First-principles data

## RbCdScN2 (Pmm2)
DFT (r2SCAN) results
lattice constant a: 4.013 Å
lattice constant b: 4.013 Å
lattice constant c: 6.640 Å

## Cd2SSe (R3m), N incorporated on the S sublattice, 1 out of 7
DFT-PBEsol results
lattice constant a: 4.135 Å
lattice constant c: 20.57 Å
mean distance from the doped site to its 4 nearest neighbours: 2.152 Å
change in volume per atom: -3.424 %

## In2AlAs2Sb (P3m1)
DFT (r2SCAN) results
lattice constant a: 4.320 Å
lattice constant c: 10.64 Å

## Cu3HgC (R-3m), Au incorporated on the Hg sublattice, 1 out of 7
DFT-PBE results
lattice constant a: 5.667 Å
lattice constant c: 6.890 Å
mean distance from the doped site to its 12 nearest neighbours: 2.791 Å
change in volume per atom: -0.827 %

## SnGe4SeTe4 (Cm)
r2SCAN+rVV10 results
lattice constant a: 7.239 Å
lattice constant b: 4.180 Å
lattice constant c: 18.24 Å

## NbAs (I41md), W incorporated on the Nb sublattice, 1 out of 18
DFT-PBEsol results
lattice constant a: 3.435 Å
lattice constant c: 11.57 Å
mean distance from the doped site to its 6 nearest neighbours: 2.582 Å
change in volume per atom: -0.476 %

## Li2GeO3 (Cmc21), Al substituting for Ge, 1 in 6
DFT (r2SCAN) results
lattice constant a: 9.486 Å
lattice constant b: 5.480 Å
lattice constant c: 4.864 Å
mean distance from the doped site to its 4 nearest neighbours: 1.756 Å
change in volume per atom: -0.199 %

## MnP-type PdGe (Pnma), Si incorporated on the Ge sublattice, 6.25% Si-doped
DFT (r2SCAN) results
lattice constant a: 5.779 Å
lattice constant b: 3.536 Å
lattice constant c: 6.286 Å
mean distance from the doped site to its 8 nearest neighbours: 2.615 Å
change in volume per atom: -0.520 %

## PbGe3 (P63mc)
DFT-PBEsol results
lattice constant a: 4.213 Å
lattice constant c: 14.02 Å

## SiC (Imm2)
DFT-PBEsol results
lattice constant a: 3.090 Å
lattice constant b: 9.354 Å
lattice constant c: 4.508 Å
density: 3.066 g/cm³
mean distance to the nearest neighbour: 1.754 Å
mean distance from C to its 4 nearest neighbours: 1.812 Å
observed: SiC (α, P63mc): density 3.17 g/cm³ (ceramic, sintered with B and Al additions, about 99% dense)

## Mg3Pb3S5Se (P3m1), In substituting for Pb (site 3 of 3), 1 in 12
DFT-PBEsol results
lattice constant a: 3.916 Å
lattice constant c: 19.70 Å
mean distance from the doped site to its 6 nearest neighbours: 2.884 Å
change in volume per atom: -0.602 %

## L10 PdAu
DFT-PBEsol results
lattice constant a: 2.816 Å
lattice constant c: 3.963 Å

## YAl2Ge2 (P-3m1)
DFT-PBEsol results
lattice constant a: 4.249 Å
lattice constant c: 6.533 Å
density: 4.685 g/cm³
mean distance to the nearest neighbour: 2.621 Å
shortest distance between two atoms: 2.535 Å
observed: a = 4.205, c = 6.699 Å (diffraction)

## rock-salt CdTe (Fm-3m)
DFT (r2SCAN) results
lattice constant a: 6.086 Å
density: 7.071 g/cm³
mean distance to the nearest neighbour: 3.043 Å
mean distance from Cd to its 6 nearest neighbours: 3.043 Å
observed: CdTe (F-43m): density 5.85 g/cm³ (polycrystal, hot-pressed)

## Li3Ag3Cl5Br (P3m1)
DFT-PBEsol results
lattice constant a: 3.714 Å
lattice constant c: 18.87 Å

## A15 Nb3Al, Hf incorporated on the Nb sublattice, 1 out of 24
DFT-PBEsol results
lattice constant a: 5.153 Å
mean distance from the doped site to its 14 nearest neighbours: 3.019 Å
change in volume per atom: 0.756 %

## NbZrTi2Si4 (Pm), Ge substituting for Si (site 1 of 4), 6.25% Ge
DFT-PBEsol results
lattice constant a: 5.078 Å
lattice constant b: 3.676 Å
lattice constant c: 6.616 Å
mean distance from the doped site to its 9 nearest neighbours: 2.633 Å
change in volume per atom: 0.472 %

## PdNiGeSi (Pm)
DFT-PBEsol results
lattice constant a: 5.471 Å
lattice constant b: 3.393 Å
lattice constant c: 5.953 Å

## TaSnSe4 (P-3m1), Bi substituting for Ta, 1 in 4
PBE+D3(BJ) results
lattice constant a: 3.761 Å
lattice constant c: 11.95 Å
mean distance from the doped site to its 6 nearest neighbours: 2.833 Å
change in volume per atom: 4.736 %

## CdZnS2 (P3m1), I incorporated on the S sublattice (next to 1 Cd and 3 Zn), 12.5% I-doped
DFT-PBEsol results
lattice constant a: 4.054 Å
lattice constant c: 6.624 Å
mean distance from the doped site to its 4 nearest neighbours: 2.926 Å
change in volume per atom: 7.602 %

## Al3As2Sb (Cm), Ge substituting for Al (next to 3 As and 1 Sb), 1 in 15
DFT-PBE results
lattice constant a: 7.242 Å
lattice constant b: 12.53 Å
lattice constant c: 4.196 Å
mean distance from the doped site to its 4 nearest neighbours: 2.634 Å
change in volume per atom: 0.885 %

## CuPt-ordered InGaSb2
DFT-PBE results
lattice constant a: 4.546 Å
lattice constant c: 22.31 Å
density: 5.342 g/cm³
mean distance to the nearest neighbour: 2.740 Å
shortest distance between two atoms: 2.691 Å

## ScAl3O6 (R3), Ca incorporated on the Sc sublattice, 1 out of 4
DFT (r2SCAN) results
lattice constant a: 4.935 Å
lattice constant c: 13.24 Å
mean distance from the doped site to its 6 nearest neighbours: 2.280 Å
change in volume per atom: 1.026 %

## MgZnGeO4 (I212121)
DFT-PBE results
lattice constant a: 6.784 Å
lattice constant b: 7.136 Å
lattice constant c: 7.271 Å

## tetragonal scheelite BiVO4
DFT-PBEsol results
lattice constant a: 5.108 Å
lattice constant c: 11.57 Å
density: 7.125 g/cm³
mean distance to the nearest neighbour: 1.839 Å
shortest distance between two atoms: 1.723 Å
observed: a = 5.147, c = 11.722 Å (tetragonal scheelite type); BiVO4 (pucherite, Pbcn): density 6.69 g/cm³

## Hf2ZrS6 (C2/m)
PBE+D3(BJ) results
lattice constant a: 13.10 Å
lattice constant b: 3.616 Å
lattice constant c: 8.504 Å
density: 5.445 g/cm³
mean distance to the nearest neighbour: 2.541 Å
β of the conventional cell: 104.0 °

## Mg2Br3I (P3m1), S incorporated on the I sublattice, 11.1% S-doped
PBE+D3(BJ) results
lattice constant a: 3.865 Å
lattice constant c: 12.86 Å
mean distance from the doped site to its 3 nearest neighbours: 2.441 Å
change in volume per atom: -1.345 %

## HfTi3N4 (Cmmm), Bi incorporated on the Ti sublattice (site 1 of 2), 1 out of 12
DFT (r2SCAN) results
lattice constant a: 6.183 Å
lattice constant b: 8.746 Å
lattice constant c: 3.112 Å
mean distance from the doped site to its 6 nearest neighbours: 2.340 Å
change in volume per atom: 4.457 %

## MoSeTe, sheet
DFT-PBEsol results
lattice constant a: 3.379 Å
mean distance to the nearest neighbour: 2.585 Å
height between the outermost atoms: 3.469 Å
mean distance from Mo to its 6 nearest neighbours: 2.612 Å

## MgCd2Te3 (Imm2)
DFT-PBEsol results
lattice constant a: 4.592 Å
lattice constant b: 13.73 Å
lattice constant c: 6.458 Å
density: 5.154 g/cm³
mean distance to the nearest neighbour: 2.794 Å
shortest distance between two atoms: 2.784 Å

## ScAl3N4 (P3m1), Si incorporated on the Al sublattice (site 1 of 3), 1 out of 12
DFT-PBEsol results
lattice constant a: 3.179 Å
lattice constant c: 10.31 Å
mean distance from the doped site to its 4 nearest neighbours: 1.800 Å
change in volume per atom: -0.687 %

## Sn2S3Se (Cm)
r2SCAN+D3(BJ) results
lattice constant a: 13.65 Å
lattice constant b: 3.702 Å
lattice constant c: 6.404 Å
density: 4.789 g/cm³
mean distance to the nearest neighbour: 2.592 Å
β of the conventional cell: 117.9 °